First-principles data

WMoAgAl5 (P4/mmm) (+2.4% biaxial strain in the (100) plane) was studied in optB88-vdW, where its computed energy band gap equals 0.00 eV.
CsCl-type ScCu was studied in GGA-PBE, where its bulk modulus B equals 88 GPa.
Within PET-OMAD-S (machine-learned potential), HfO2 (C2/m) (+1.6% biaxial strain parallel to (100)) is found to have a cell volume per atom of 14.5 Å^3/atom. As measured, unstrained HfO2 (P21/c) has a volume of 11.53 Å³/atom (diffraction).
WZrSe2Te2 (P3m1) was studied in rVV10, where its cell volume per atom equals 26.2 Å^3/atom.
ordered Hf0.5Ti0.5O2 (P-4m2) was studied in GW (G0W0 from PBE), where its computed smallest direct gap equals 3.953 eV.
Ge4SSe3 (Pm) was studied in rev-vdW-DF2, where its cell volume per atom equals 22.8 Å^3/atom.
Within GGA-PBE, PbGa (Pm-3m) (remark: doubtful) is found to have a total energy with respect to the I-4m2 structure of -95.20 meV/atom.
Within WC, L10 FeNi (P4/mmm) (pressure: 10 GPa) is found to have a net magnetic moment μ of 1.57 μB/atom. Experimentally, Fe0.5Ni0.5 (alloy, Fm-3m) at ambient pressure has a saturation moment per atom of 1.56 μB (single crystal, 300 K, disordered, volume magnetization).
ordered MoSe0.25Te1.75 (Pm) (+1.5% biaxial strain parallel to (001)) was studied in HSE06@PBE, where its computed smallest direct gap equals 1.256 eV.
Within GGA-PBEsol, Sn3C2Ge (Cm) is found to have a formation energy of 0.71 eV atom⁻¹.
Within GGA-PBEsol, HfGe2 (Fddd) is found to have a cell volume per atom of 17.3 Å^3/atom. When HfGe2 (Cmcm) is measured, the volume is 18.03 Å³/atom (diffraction).
ordered Zn0.5Hg0.5Se (P-4m2) was studied in r²SCAN, where its cell volume per atom equals 26.0 Å^3/atom.